First-principles data

In3AlAs4 [Pm] / evGW0@r²SCAN / theoretical direct gap Eg,dir: 0.945 eV
KCuO [I4/mmm], +3% biaxial strain in the (001) plane / DFT-HSE06 / theoretical direct gap Eg,dir: 2.772 eV / strain energy: 7.448 meV atom⁻¹ / average in-plane stress (tensile positive): 1.829 GPa
Sr2H4SeS3 [Cm], -1% uniaxial strain along [001] / HSE06+D3(BJ) / theoretical direct gap Eg,dir: 4.423 eV / strain energy: 0.144 meV atom⁻¹ / σ (uniaxial, tension positive): -0.206 GPa
In2S3 [C2/m], on the lattice of Sc2S3 / RS-DDH / theoretical direct gap Eg,dir: 1.882 eV [observed: unstrained In2S3 (β, I41/amd): smallest direct gap 2.03 eV (300 K, optical)]
GaAl2N3 [P4/nmm] / DFT-r2SCAN / theoretical direct gap Eg,dir: 3.070 eV [observed: GaAl2N3 (alloy, P63mc): band gap 4.87 eV (film, optical transmittance and reflectance)]
Ga2Al3PBi4 [R3m], on the lattice of Ga2Al3PSb4 / TASK / theoretical direct gap Eg,dir: 0.148 eV
Ga3BP4 [R3m], at 5 GPa / DFT-HSE06 / theoretical direct gap Eg,dir: 1.673 eV
ordered In0.8Al0.2P [I-4] / GW (G0W0 from HSE06) / theoretical direct gap Eg,dir: 2.000 eV [observed: In0.8Al0.2P (P63mc): band gap 1.8 eV (nanostructure, 300 K, broad cathodoluminescence peak assigned to the shell)]
ordered Ga0.5Al0.5N [Pmmn] / evGW0@PBEsol / theoretical direct gap Eg,dir: 3.913 eV
ordered Ge0.125Si0.875 [Cm], -2.4% biaxial strain in the (001) plane, other dimensions held / GW (G0W0 from r²SCAN) / theoretical direct gap Eg,dir: 1.505 eV
CuAlGaS3Br [Cm], +1.5% shear strain between [001] and [010] / DFT-r2SCAN / theoretical direct gap Eg,dir: 1.531 eV
Al8P3As4Sb [Pm] / AM05 / theoretical direct gap Eg,dir: 0.735 eV